crystal & space group & experiment & theory & normalized volume derivative of the magnetic moment, (V/M)(dM/dV) & hydrostatic bulk modulus [GPa] \\
\hline
Fe7C3 & #186 & bulk modulus 186 GPa (hexagonal, ferromagnetic, 300 K, powder XRD in diamond-anvil cell) & r2SCAN & 0.71 & 245 \\